Calculated properties

1. Sc2MnAlBi (Cmcm): r²SCAN+rVV10 largest atom-resolved magnetic moment 3.35 μ_B, magnetisation μ0M 0.00 T, magnitude of the spin polarization at the Fermi level 0.00 %, ferromagnetic stabilization energy relative to the lowest competing magnetic order -80 meV per magnetic atom
2. AlLaMn3N4 (P2/m, No. 10): r²SCAN largest atom-resolved magnetic moment 3.51 μ_B, magnetisation μ0M 0.01 T, magnitude of the spin polarization at the Fermi level 8 %, ferromagnetic stabilization energy relative to the lowest competing magnetic order -361 meV per magnetic atom
3. SrCoAs2O7 (P21/c): r²SCAN+U (remark: the magnetic order is undecided) largest atom-resolved magnetic moment 2.57 μ_B, magnetisation μ0M 0.00 T, ferromagnetic stabilization energy relative to the lowest competing magnetic order -1 meV per magnetic atom
4. alpha-Mn2O3 (Pbca, No. 61): r²SCAN+U largest atom-resolved magnetic moment 3.43 μ_B, magnetisation μ0M 1.76 T [observed: ordered moment = 3.5 μB (for Mn, 2 K, neutron powder diffraction)]
5. Al6Mn6NbSi8 (I4mm, No. 107): r²SCAN (remark: the magnetic order is undecided) largest atom-resolved magnetic moment 1.16 μ_B, magnetisation μ0M 0.05 T, magnitude of the spin polarization at the Fermi level 1 %, ferromagnetic stabilization energy relative to the lowest competing magnetic order -2 meV per magnetic atom
6. Co4Rh3Pt (Fmm2): r²SCAN largest atom-resolved magnetic moment 2.17 μ_B, magnetisation μ0M 1.21 T, magnitude of the spin polarization at the Fermi level 51 %, ferromagnetic stabilization energy relative to the lowest competing magnetic order 155 meV per magnetic atom
7. FFeO3Ti (P41, No. 76): r²SCAN+U largest atom-resolved magnetic moment 3.94 μ_B, magnetisation μ0M 0.00 T, ferromagnetic stabilization energy relative to the lowest competing magnetic order -119 meV per magnetic atom
8. IrNi2O4 (Immm, No. 71): r²SCAN+U largest atom-resolved magnetic moment 1.67 μ_B, magnetisation μ0M 0.00 T, ferromagnetic stabilization energy relative to the lowest competing magnetic order -87 meV per magnetic atom
9. H4IrO4Th3 (P4/mmm, No. 123): r²SCAN+rVV10 (remark: the magnetic order is undecided) largest atom-resolved magnetic moment 0.15 μ_B, magnetisation μ0M 0.03 T, magnitude of the spin polarization at the Fermi level 39 %
10. GeO4Tc (Cmmm, No. 65): HSE largest atom-resolved magnetic moment 1.68 μ_B, magnetisation μ0M 0.00 T, ferromagnetic stabilization energy relative to the lowest competing magnetic order -111 meV per magnetic atom
11. AuCuMgO2 (Amm2, No. 38): r²SCAN (remark: the magnetic order is undecided) largest atom-resolved magnetic moment 0.60 μ_B, magnetisation μ0M 0.00 T, magnitude of the spin polarization at the Fermi level 12 %
12. Co2CuGe3 (P4/mmm, No. 123): r²SCAN largest atom-resolved magnetic moment 0.85 μ_B, magnetisation μ0M 0.00 T, magnitude of the spin polarization at the Fermi level 0.00 %, ferromagnetic stabilization energy relative to the lowest competing magnetic order -9 meV per magnetic atom
13. GeO4Ru (Cmcm, No. 63): r²SCAN largest atom-resolved magnetic moment 1.05 μ_B, magnetisation μ0M 0.00 T, ferromagnetic stabilization energy relative to the lowest competing magnetic order -21 meV per magnetic atom
14. Al10Co3Fe7 (P4/mmm, No. 123): r²SCAN largest atom-resolved magnetic moment 2.19 μ_B, magnetisation μ0M 0.00 T, magnitude of the spin polarization at the Fermi level 0.00 %, ferromagnetic stabilization energy relative to the lowest competing magnetic order -58 meV per magnetic atom
15. NbV3O4 (P4mm): HSE largest atom-resolved magnetic moment 2.14 μ_B, magnetisation μ0M 0.00 T
16. Mn8Sn5Ti7 (Cmcm, No. 63): r²SCAN largest atom-resolved magnetic moment 3.81 μ_B, magnetisation μ0M 0.07 T, magnitude of the spin polarization at the Fermi level 11 %, ferromagnetic stabilization energy relative to the lowest competing magnetic order -28 meV per magnetic atom
17. F6NbZn (Pmn21, No. 31): r²SCAN (remark: the magnetic order is undecided) largest atom-resolved magnetic moment 0.53 μ_B, magnetisation μ0M 0.12 T, ferromagnetic stabilization energy relative to the lowest competing magnetic order 0.0 meV per magnetic atom
18. La4CoFeTi2Ge2N6 (P-4m2): GGA-PBEsol largest atom-resolved magnetic moment 0.95 μ_B, magnetisation μ0M 0.00 T, magnitude of the spin polarization at the Fermi level 0.00 %, ferromagnetic stabilization energy relative to the lowest competing magnetic order -6 meV per magnetic atom
19. C36Cl32Co3Ni4V9 (P1, No. 1): r²SCAN+rVV10 (remark: the magnetic order is undecided) largest atom-resolved magnetic moment 2.59 μ_B, magnetisation μ0M 0.12 T, ferromagnetic stabilization energy relative to the lowest competing magnetic order -29 meV per magnetic atom
20. Au4La2O2Ti (P4/mmm, No. 123): r²SCAN (remark: the magnetic order is undecided) largest atom-resolved magnetic moment 0.63 μ_B, magnetisation μ0M 0.00 T, magnitude of the spin polarization at the Fermi level 0.00 %, ferromagnetic stabilization energy relative to the lowest competing magnetic order -3 meV per magnetic atom
21. BY7 (Amm2, No. 38): r²SCAN (remark: the magnetic order is undecided) largest atom-resolved magnetic moment 0.45 μ_B, magnetisation μ0M 0.21 T, magnitude of the spin polarization at the Fermi level 4 %, ferromagnetic stabilization energy relative to the lowest competing magnetic order 2 meV per magnetic atom
22. CmSeI (Pmmn, No. 59): r²SCAN+rVV10 largest atom-resolved magnetic moment 6.74 μ_B, magnetisation μ0M 0.00 T, ferromagnetic stabilization energy relative to the lowest competing magnetic order -11 meV per magnetic atom
23. CrNbPt5 (Cm, No. 8): r²SCAN largest atom-resolved magnetic moment 3.09 μ_B, magnetisation μ0M 0.00 T, magnitude of the spin polarization at the Fermi level 0.00 %, ferromagnetic stabilization energy relative to the lowest competing magnetic order -54 meV per magnetic atom
24. Ir4ZnZr3 (Im-3m, No. 229): r²SCAN (remark: the magnetic order is undecided) largest atom-resolved magnetic moment 0.18 μ_B, magnetisation μ0M 0.06 T, magnitude of the spin polarization at the Fermi level 17 %, ferromagnetic stabilization energy relative to the lowest competing magnetic order 2 meV per magnetic atom
25. Al6O16TaV3 (P-1, No. 2): HSE largest atom-resolved magnetic moment 1.53 μ_B, magnetisation μ0M 0.00 T, ferromagnetic stabilization energy relative to the lowest competing magnetic order -6 meV per magnetic atom
26. SrCo5P3 (Cmcm): r²SCAN (remark: the magnetic order is undecided) largest atom-resolved magnetic moment 1.17 μ_B, magnetisation μ0M 0.00 T, magnitude of the spin polarization at the Fermi level 0.00 %, ferromagnetic stabilization energy relative to the lowest competing magnetic order -3 meV per magnetic atom
27. AgNiO5Y2 (P3, No. 143): r²SCAN+U (remark: the magnetic order is undecided) largest atom-resolved magnetic moment 1.60 μ_B, magnetisation μ0M 0.10 T, magnitude of the spin polarization at the Fermi level 99 %, ferromagnetic stabilization energy relative to the lowest competing magnetic order 0.0 meV per magnetic atom
28. AlCo3FeGaScTi (R3m, No. 160): r²SCAN largest atom-resolved magnetic moment 2.15 μ_B, magnetisation μ0M 0.00 T, magnitude of the spin polarization at the Fermi level 0.00 %, ferromagnetic stabilization energy relative to the lowest competing magnetic order -8 meV per magnetic atom
29. Ca2Ni6AlO14 (P21/m): r²SCAN largest atom-resolved magnetic moment 0.82 μ_B, magnitude of the spin polarization at the Fermi level 0.00 %
30. GaTi2V (Fm-3m, No. 225): r²SCAN largest atom-resolved magnetic moment 1.82 μ_B, magnetisation μ0M 0.30 T, magnitude of the spin polarization at the Fermi level 27 %, ferromagnetic stabilization energy relative to the lowest competing magnetic order 123 meV per magnetic atom
31. HfLa2O4 (Pmm2, No. 25): r²SCAN largest atom-resolved magnetic moment 0.09 μ_B, magnetisation μ0M 0.05 T, magnitude of the spin polarization at the Fermi level 93 %
32. CrIrNi2 (P4/mmm, No. 123): r²SCAN largest atom-resolved magnetic moment 2.44 μ_B, magnetisation μ0M 0.37 T, magnitude of the spin polarization at the Fermi level 68 %, ferromagnetic stabilization energy relative to the lowest competing magnetic order 90 meV per magnetic atom